Computed values

Within revTPSS, rhombohedral CaMgSiCO6 (R3, no. 146) (remark: doubtful: it includes the strain energy of another functional's geometry) is found to have an energy of mixing from CaMgC2O6 and CaMgSi2O6 in the R-3 structure of 135.1 meV/atom.

The (11-20) surface of In2PSb (R3m) (4.4 Å film) was studied in DFT-PBE, where its electron affinity equals 3.57 eV.

A (0001) slab of hexagonal LiAg3 (P6_3/mmc, no. 194) (11.7 Å thick layer) was studied in DFT-r2SCAN, where its work function equals 4.02 eV.

A (0001) slab of hexagonal MoPb2 (P6_222, no. 180) (10.1 Å thick layer) was studied in DFT-r2SCAN, where its surface energy equals 0.67 J/m2.

Au substituting for Cd in SrPdCdGa2 (Cmme) (1 in 6) was studied in DFT-PBEsol, where its lattice constant a equals 6.233 Å, its lattice constant b equals 6.242 Å, its lattice constant c equals 10.78 Å, its mean distance from the doped site to its 8 nearest neighbours equals 2.898 Å and its change in volume per atom equals -0.914 %.

A (001) slab of monoclinic PtPdSe2S2 (P2_1/c, no. 14) (11.2 Å thick layer) was studied in HSE06@PBE, where its calculated band gap equals 0.45 eV.

Within DFT-PBEsol, a neutral Al vacancy (site 3 of 4) in GaAl4P5 (Cm) (30-atom cell) is found to have a mean outward shift of the defect site's first shell of neighbours of -0.118 Å and a largest shift of a host atom of 0.148 Å.

Within DFT-PBE, titanium-site hafnium (site 1 of 2) in tetragonal ordered TiTa0.5Nb0.5Ru2 (P4/mmm, no. 123) (dopant: Hf, 12.5%) is found to have a density of states within about 0.4 eV of the Fermi level of 0.812 states/eV per atom.

InGa2P3 (Cmc21) was studied in PET-MAD-S 1.6 (machine-learned potential), where its energy of formation equals -0.45 eV/atom.

A (11-20) slab of wurtzite indium(III) nitride (P6_3mc, no. 186) (3.6 Å thick layer) was studied in DFT-r2SCAN, where its mean distance to the nearest neighbour equals 2.056 Å, its distance between the film's outermost nuclei equals 1.819 Å and its shortest distance between two atoms equals 2.056 Å.

Within DFT-PBEsol, palladium-site cobalt in orthorhombic PtPdSi2 (Pmn2_1, no. 31) (dopant: Co, 12.5%) is found to have a density of states within about 0.4 eV of the Fermi level of 0.258 states/eV per atom.

monoclinic CoCu (P2/m, no. 10) was studied in DFT-PBEsol, where its energy of formation equals 0.16 eV/atom.

Within HSE06+D3(BJ), tetragonal Ba2ZrSnO6 (P4/mmm, no. 123) is found to have a calculated widest gap near the Fermi level of 5.105 eV and a calculated gap between filled and empty levels of 5.105 eV. Experimentally, BaZr0.5Sn0.5O3 (alloy, Pm-3m) has a band gap of 4.2 eV (UV-vis diffuse reflectance at room temperature).

Within DFT-PBEsol, monoclinic Si2GeS6 (C2, no. 5) is found to have an energy of mixing from SiS2 and GeS2 in the P3221 structure of -2.012 meV/atom.

Antimony-site tin (site 2 of 3) in a sheet of ScSb3Se2Te4 (1 of 6 replaced) was studied in DFT (LDA) (remark: doubtful), where its work function equals 4.86 eV.

Within r²SCAN+D3(BJ), monoclinic H4SnN2F2 (C2/m, no. 12) is found to have an energy of formation of -1.12 eV/atom.

Selenium-site arsenic in orthorhombic bismuth selenoiodide (BiSeI) (Pnma, no. 62) (dopant: As, 25%) was studied in PBE+D3(BJ), where its lattice constant a equals 8.829 Å, its lattice constant b equals 4.185 Å, its lattice constant c equals 10.37 Å, its mean distance from the doped site to its 3 nearest neighbours equals 2.807 Å and its change in volume per atom equals -0.109 %.

AlInGa2O6 (R3) was studied in DFT-r2SCAN, where its mean electron mass equals 0.27 m_e.

Within DFT-PBE, orthorhombic ordered Sn0.125Si0.375Ge0.5 (Amm2, no. 38) is found to have a volume of 23.9 Å³/atom.

Within DFT-PBEsol, a (100) slab of tetragonal InGaTe5 (I-4, no. 82) (4.0 Å thick layer) is found to have a surface energy of 0.28 J/m2.

A sheet of ZrSe3 (P21/m) (2 layers) was studied in r²SCAN+D3(BJ), where its electron affinity equals 4.92 eV.

Within DFT-r2SCAN, a 2D sheet of AlIn4GaTe3Se3 is found to have an energy of mixing from In5GaTe3Se3 and Al5GaTe3Se3 as such sheets of -0.272 meV/atom.

trigonal LiCa2Ag3 (P-3m1, no. 164) was studied in PET-OMat-S (machine-learned potential), where its energy of formation equals -0.25 eV/atom.

Within DFT-PBE, CsCl-type AlRu is found to have a density of states within about 0.4 eV of the Fermi level of 0.729 states/eV per atom.